Xe (Im-3m) was studied in r2SCAN+D4, where its cell volume per atom equals 64.0 Å3/atom. Li10SiP2Se12 (P4_2mc) (uniaxial [100] strain of +1%) was studied in r²SCAN, where its cell volume per atom equals 22.6 Å3/atom. MnAl (Pm-3m) (+0.75% uniaxial strain along [111]) was studied in WC, where its cell volume per atom equals 12.5 Å3/atom. Within GGA-PBEsol, Mo2AgLuO8 (P-3m1) (under 15 GPa pressure) is found to have a cell volume per atom of 13.6 Å3/atom. Ti2FeIr2PdAl2 (P-4m2) was studied in GGA-PBEsol, where its cell volume per atom equals 13.7 Å3/atom. Al4Co3 (I4/mmm) (under biaxial strain of -0.75% in the (001) plane) was studied in MEAM (force field) (remark: doubtful: it relaxed to a cell whose proportions differ from the given one's by over 8%), where its cell volume per atom equals 12.5 Å3/atom. MnCuO2 (P-1) (uniaxial [100] strain of +1%) was studied in SevenNet-0 (machine-learned potential), where its cell volume per atom equals 12.2 Å3/atom. Measurements on unstrained MnCuO2 (C2/m) find a volume of 11.38 Å³/atom (diffraction). Within r²SCAN, Mg6TiO8 (Fm-3m) is found to have a cell volume per atom of 9.9 Å3/atom. TiRh (P4/mmm) (-2% biaxial strain in the (001) plane) was studied in r2SCAN+rVV10, where its cell volume per atom equals 14.4 Å3/atom. As measured, unstrained TiRh (P4/mmm) has a volume of 14.60 Å³/atom (diffraction). Within rev-vdW-DF2, MnMgCl4 (P2/m) is found to have a cell volume per atom of 22.2 Å3/atom. Within GGA-PBEsol, Bi3AgPt4Sr2 (P-4m2) is found to have a cell volume per atom of 24.1 Å3/atom. Within GGA-PBEsol, MnAu (Pm-3m) (remark: doubtful: the cell's symmetry or starting geometry may have kept it from a lower structure) is found to have a cell volume per atom of 15.4 Å3/atom.